Computed values

We ran PBEsol+U on VInF3 (Pm-3m, no. 221) and found that its net magnetic moment is 0.00 μB per atom.

We ran DFT-PBEsol on Ta3Fe3Ni3Al2Ga (Imm2, no. 44) and found that its net magnetic moment is 0.29 μB per atom.

Measurements on Cu2MnSnS4 (I-42m) find a saturation moment per atom of 0.5875 μB (in a saturating field, 1.4 K, vibrating-sample magnetometry). We ran PBEsol+SOC on Cu2MnSnS4 (I-4, no. 82) (remark: not the ground state) and found that its net magnetic moment is 0.62 μB per atom.

When Pt4Pd6LiNi (I4/mmm) is calculated with DFT-r2SCAN, the net magnetic moment is 0.35 μB per atom.

When ordered VSe0.25S1.75 (R3m, no. 160) is calculated with rev-vdW-DF2, the net magnetic moment is 0.22 μB per atom.

When AlVCl6 (R-3, no. 148) is calculated with AM05, the net magnetic moment is 0.25 μB per atom.

When Fe2BiSbO8 (Immm, no. 71) is calculated with r²SCAN+SOC, the net magnetic moment is 0.00 μB per atom.

We ran DFT-r2SCAN on Co8N (Fm-3m, no. 225) (shear strain of +1.5% between the [001] and [110] directions) and found that its net magnetic moment is 1.51 μB per atom.

We ran DFT-PBEsol on Mn2GeSe4 (Cmmm, no. 65) (lattice fixed to that of Mn2SnSe4) and found that its net magnetic moment is 0.00 μB per atom.

When MnZnSi (I4/mmm, no. 139) is calculated with optB86b-vdW (remark: doubtful), the net magnetic moment is 0.12 μB per atom.

We ran DFT-HSE06 on PtMnTe4 (P2/m) (remark: not the ground state) and found that its net magnetic moment is 0.57 μB per atom.

We ran PBEsol+SOC on ZrTiPbO2 (Cmcm, no. 63) and found that its net magnetic moment is 0.19 μB per atom.

We ran DFT-r2SCAN on TiCuAu (I4mm, no. 107) and found that its net magnetic moment is 0.18 μB per atom.

We ran AM05+SOC on CoPdAgIn (Pmmm, no. 47) (shear strain of +1.5% between the [001] and [010] directions) and found that its net magnetic moment is 0.30 μB per atom.

When Co2NiIn2 (R3m, no. 160) is calculated with PBEsol+SOC, the net magnetic moment is 0.57 μB per atom.

We ran DFT-r2SCAN on Ru2Co2Ni (P2/m) and found that its net magnetic moment is 0.95 μB per atom.